Computed values

Crystal; Space group; Case; Theory; Remark; Result; observed
CsCl-type AgLi; Pm-3m; -; GGA-PBE; -; "lattice constant a 3.174 Å; density 5.962 g/cm³; mean distance to the nearest neighbour 2.749 Å; shortest distance between two atoms 2.749 Å"; a = 3.17 Å (β, cP2), density = 5.99 g/cm³ (CsCl type)
orthorhombic ordered Ge0.75Si0.25O2; Cmmm; -; rSCAN; -; "calculated widest gap near the Fermi level 2.408 eV; calculated gap between filled and empty levels 2.408 eV"; -
hexagonal boron nitride; P-6m2; two-dimensional structure, 2-layer-thick film; DFT-LDA; -; hole mass (harmonic mean over directions) 1.329 m_e; -
TaB2; -; (11-20) film, about 9 Å thick, with Mo for the outermost Ta; DFT-LDA; -; density of states within about 0.2 eV of the Fermi level 0.463 states/eV per atom; -
hexagonal BaNa4Cs; P-6m2; -; GGA-PBEsol; -; energy of formation 0.02 eV/atom; -
trigonal ordered Cd0.5Hg0.5Te (11-20) surface; P3m1; film thickness 9.2 Å; r²SCAN; -; electron affinity 3.97 eV; -
Co3Ni2Si10; C2/m; (001) surface, 8.0 Å film; r2SCAN+rVV10; doubtful: it includes the strain energy of another functional's geometry; surface energy 2.26 J/m2; -
trigonal CaLiP; P31m; neutral Li vacancy, 27-atom cell, chemical potentials of the pure elements; GGA-PBEsol; -; defect formation energy 2.17 eV; -
α-CsPbI3; Pm-3m; -; r²SCAN; -; volume 51.2 Å³/atom; CsPbI3 (Pnma): volume = 47.46 Å³/atom (295 K, diffraction)
Nb; Im-3m; (001) surface, 9.9 Å film; rev-vdW-DF2; -; work function 3.74 eV; work function = 4.02 eV (bcc, single crystal, (001) face)
moncheite (platinum ditelluride); -; (10-10) facet, film thickness 3.5 Å; AM05; -; surface energy 0.40 J/m2; -
monoclinic SnTiSe4; P2/m; two-dimensional structure, 2-layer-thick film; GGA-PBE; doubtful; density of states at the Fermi level 0.214 states/eV per atom; -